the surface reaction SiHF3_ads → SiF3_ads + H_ads on single-crystal Mo(110) was studied in harmonic transition-state theory on r2SCAN+rVV10//rev-vdW-DF2 (remark: the same calculation in rev-vdW-DF2 missed its lab check on barriers; it probably has a faster way to split; no saddle, as the path falls straight to the products), where its decadic logarithm of the forward rate coefficient in s⁻¹ at 200 °C equals 12.1, its decadic logarithm of the forward rate coefficient in s⁻¹ at 300 °C equals 12.1, its decadic logarithm of the forward rate coefficient in s⁻¹ at 400 °C equals 12.2, its log10(k_rev/s⁻¹) at 300 °C, per site at unit coverages equals -2.6 and its log10 of the probability of reaction per surface impingement from the gas at 300 °C equals -0.5.

S on O's site in monoclinic HfO2 (space group P21/c) (charge 0, on the O site with 3 Hf at 2.04 to 2.14 Å, atom: O with 4 Hf at 2.08 to 2.26 Å, 4.3 Å from the defect) was studied in PBEsol ΔSCF on r2SCAN geometries (remark: such values missed their lab check), where its O 1s core-level shift relative to the same site in the perfect crystal equals 0.29 eV and its O 1s core-level binding energy shift relative to the average over O sites in the perfect crystal equals 0.52 eV.

Within r2SCAN with HSE06 band edges, the point defect As_i in monoclinic HZO (space group P21) (atomically ordered alloy) (remark: a lower state may be missing; the guest may have taken a host atom's site) is found to have a lowest charge state that is stable of -3 e.

a single N-for-O substitution in a low-density model of amorphous InGaZnO4 at 5.53 g/cm³ (O site originally coordinated by four In atoms at 2.13, 2.16, 2.22 and 2.34 Å) was studied in HSE06 hybrid DFT (remark: a learned potential made the glass; not checked against measurements, and a related check on crystals missed; a single hole may be bound too weakly; one site in one model), where its (+/0) donor level below the conduction band equals 0.89 eV, its (0/-) acceptor level below the conduction band equals 0.98 eV, its (+/0) donor level above the valence band equals 1.48 eV and its (0/-) acceptor level above the valence band equals 1.39 eV.

hexagonal silicon carbide (space group P63mc) (polytype 4H, shear plane (10-11), shear direction [-12-10], other σij = 0) was studied in HSE06 on r2SCAN geometries (remark: the same calculation in r2SCAN missed its lab check), where its theoretical strength in shear τth (estimated at the strain of the r²SCAN stress peak) equals 39.6 GPa.

Within B3LYP-D4/C-PCM with no outer waters, [Fe(NH3)2(H2O)4]³⁺ in aqueous solution (octahedrally coordinated, sextet spin state) is found to have a Fe–N(ammine) bond distance of 2.099 Å, a shortest Fe–O(aqua) bond length of 2.057 Å and a longest Fe–water bond distance of 2.077 Å.

Within r2SCAN meta-GGA, cubic Cd3Y (space group Fm-3m) is found to have a cell length a of 7.131 Å. When it is measured, a = 7.412 Å (diffraction).

Within r2SCAN+rVV10, the reaction O-H* + MoO2Cl2 → O-MoO2Cl* + HCl at a full inhibitor layer of butanethiol (bound by BuSH + OH* → C4H9S* + H2O; 4.1 per nm²), less one molecule per cell, on amorphous WO3 surface bearing 4.1 OH groups per square nanometer, a model of the native oxide on W metal (surface cell area 1.46 nm²) (remark: one patch of a glass that a learned potential made) is found to have a H–Cl distance between the reacting atoms in the transition state of 1.45 Å, a Mo–O distance between the reacting atoms in the transition state of 1.96 Å, an O–H distance between the reacting atoms in the transition state of 1.30 Å and a Mo–Cl distance between the reacting atoms in the transition state of 3.14 Å.

Within LDA on r2SCAN+rVV10 geometries, a substrate-free ZrO2 film 5 cation layers thick, cut parallel to the (101) plane of the tetragonal P42/nmc crystal (indexed with a = 3.6 Å, b = 3.6 Å, c = 5.2 Å, 2 × (O → NH) per 45 Å² on each surface) (remark: not checked against measurements) is found to have a surface energy σ (mean of both faces, relative to the crystal and free NH3 and H2O at 0 K) of 2.1 J m⁻², an energy with respect to the bulk monoclinic (P21/c) phase and isolated NH3 and H2O molecules at 0 K of 649.5 meV per cation, an E(parent bulk) − E(monoclinic P21/c bulk) of 54.7 meV per cation and an E_sub per O replaced by NH (referenced to the clean slab, NH3 consumed, H2O formed, negative if favored) of 0.972 eV.

Within HSE06 hybrid DFT, wurtzite AlN with Sr on 25% of the cation sites and Hf on 25% of the cation sites (stress-free, one quasi-random Al24Sr12Hf12N48 cell) is found to have a stiffened longitudinal acoustic velocity along c of 5.60 km/s.

Within DFT (PBEsol), the ledge along [1-11] on the (110)-oriented surface of tungsten disilicide (C11b structure, unreconstructed, one layer high, from the vicinal (3 2 -1) surface with terraces 9.8 Å wide, second lowest-energy edge termination in PBEsol at midway chemical potentials, whose least coordinated atom is Si with 5 neighbours, with 1 more Si atom per period than the crystal and its terraces would have, for the Si atom with 9 neighbours within 3.13 Å) is found to have an outward relaxation perpendicular to the vicinal surface relative to the bulk-terminated position of 0.20 Å and an average bond length change relative to bulk of 1.7 %.

The reaction Ru(tmm)(CO)3 → Ru(tmm)(CO)2* + CO (Ru(tmm)(CO)3 = tricarbonyl(trimethylenemethane)ruthenium) at a full inhibitor layer of tris(dimethylamino)(methyl)silane (bound by SiMe(NMe2)3 + H* → SiC5H15N2* + C2H7N; 0.7 per nm²) on methylated amorphous SiO2 as a model for SiOCH, with 2.8 Si–CH3 nm⁻² and 1.4 OH nm⁻² (A = 1.45 nm², P = 10 Pa) was studied in transition-state theory on ωB97M-V//r2SCAN+rVV10 (remark: not checked against measurements; one patch of a glass that a learned potential made; the slab may have a lower form; with estimated vibrations), where its log10 of the net rate per site in s⁻¹ at 150 °C, for this reaction in the absence of competing ones equals -15.0, its log10 of the net rate per site in s⁻¹ at 250 °C, for this reaction in the absence of competing ones equals -12.3 and its log10 of the net rate per site in s⁻¹ at 350 °C, for this reaction in the absence of competing ones equals -10.4.

CH3NCH adsorbed on Si-terminated NbSi2(10-12) was studied in rev-vdW-DF2 (remark: this method missed its lab check), where its ΔEf (vs. CH4(g), NH3(g), H2(g)) equals 1.61 eV.

Within RPBE//rev-vdW-DF2, AlH2Cl* dissociation to AlH2* + Cl* on the RhAl(110) surface exposing both Al and Rh (remark: this method puts whole depositions too far uphill) is found to have a reaction energy at infinite separation of the adsorbed species of 0.82 eV.

Interstitial O in β-Ga2O3 (space group C2/m) (charge 0, at a 3-fold site of O, C1 symmetry, local vibrational mode: the only one, mainly a stretch of O-O) was studied in r2SCAN meta-GGA (remark: its lab check passed, but had no case like this), where its harmonic frequency equals 1013 cm^-1, its ¹⁸O-labelled mode wavenumber in the harmonic approximation (label replacing the ¹⁶O of the defect) equals 983 cm^-1 and its harmonic LVM frequency (¹⁸O instead of ¹⁶O on one atom 1.45 Å away from the defect oxygen) equals 986 cm^-1.

Within CCSD(T)//ωB97X-D3(BJ), the gas-phase dissociation TaClBr2 → TaBr2 + Cl (remark: not checked against measurements; a ground state's spin is unsure) is found to have a ΔE_diss(0 K) of 4.67 eV.

the (21-30)-plane 180° domain wall of wz-GaN (kinked IDB*, kink spacing 2½ cells, migrating by kink motion, +5% biaxial strain perpendicular to the polar axis) was studied in HSE06 on r2SCAN+rVV10 geometries (remark: not checked against measurements; small changes of the gap are unreliable), where its calculated electronic band gap (of a single domain, on the supercell's k-mesh) equals 2.5 eV, its calculated electronic band gap (with the walls, on the supercell's k-mesh) equals 2.5 eV, its upward shift of the valence band top from its single-domain position equals 0.02 eV and its conduction-band edge shift relative to a single domain equals 0.00 eV.

the gas-phase reaction Rh(EtCp)(CO)2 → Rh(CO)2 + EtCp was studied in a collision-limit estimate on ωB97M(2)//PBE0-D3(BJ) with Lindemann falloff (remark: not checked against measurements; far from the other functionals), where its lg(k_upper / s⁻¹) at 300 °C, 100 Pa of N2 equals -16.7.

Within optB88-vdW//rev-vdW-DF2, an adsorbed layer of SiH3 on Si-terminated Mo3Si(110) (supercell area of 1.35 nm²) (remark: not checked against measurements; lies above a mixture of thinner and denser layers in rev-vdW-DF2) is found to have a mean formation energy per adsorbate at 7.4 per nm², against SiH4(g) and H2(g) of -0.33 eV.

CH3OH on δ-Ni2Si(100), Ni-terminated, in the b < a < c axis setting was studied in RPBE//rev-vdW-DF2 (remark: the same calculation in rev-vdW-DF2 missed its lab check on binding energies), where its Gibbs free energy change on adsorption (harmonic) at 200 °C and 10 Pa equals 0.85 eV, its Gibbs free energy change on adsorption (harmonic) at 300 °C and 10 Pa equals 1.09 eV and its Gibbs free energy change on adsorption (harmonic) at 400 °C and 10 Pa equals 1.31 eV.

hexagonal vanadium disilicide(10-12) (space group P6222) (outer planes as cut: VSi/V/VSi/Si at depths of 0.0/0.4/0.8/1.2 Å) was studied in optB88-vdW//rev-vdW-DF2 (remark: not checked against measurements), where its surface energy σ (at mid-range chemical potentials) equals 2.8 J m⁻².

Within LAK on r2SCAN geometries, an O atom (bonded to 3 In; 2.73 Å from the defect) at an O vacancy holding one H (charge -1; as H on metal; the missing O was bonded to 2 In and 2 Zn; nearest metals Ga at 1.6 Å, In at 1.6 Å, Zn at 2.1 Å, Ga at 3.2 Å and Zn at 3.4 Å) in amorphous In-Ga-Zn oxide (In:Ga:Zn = 3:1:1) (remark: such values missed their lab check; a learned potential made the glass; it may ionize in a larger cell; metals trap two of the electrons, and in HSE06 such forms are almost never as stable as charge +1) is found to have a ¹⁷O quadrupolar coupling constant C_Q of 5.61 MHz.

the first transition state in the aqueous cleavage of the Si-O bond of Si(OH)-O at a corner of the cage Si4O6, whose other corners bear H (a cluster model of SiO2) by HF with H3O⁺ (3 further explicit waters, etchant at 1 mol/L, its parts already together, associative path; at this point: Si-F forms and H transfer) was studied in B3LYP-D4/C-PCM, where its Si–O(leaving group) distance equals 1.667 Å, its imaginary frequency magnitude equals 160 cm^-1, its forming Si–F bond distance equals 2.205 Å and its angle between the forming bond and the leaving-group bond equals 82 degrees.

An O atom (bonded to 4 In; 3.23 Å from the defect) at an O vacancy (charge 0; the missing O was bonded to 2 In and 1 Ga; nearest metals Ga at 1.6 Å, In at 2.0 Å, In at 2.6 Å, In at 2.9 Å and In at 3.7 Å) in amorphous oxide of In and Ga in the atomic ratio 3:1 was studied in r2SCAN meta-GGA (remark: such values missed their lab check; a learned potential made the glass), where its ¹⁷O quadrupolar coupling constant C_Q equals 3.52 MHz and its EFG tensor asymmetry equals 0.68.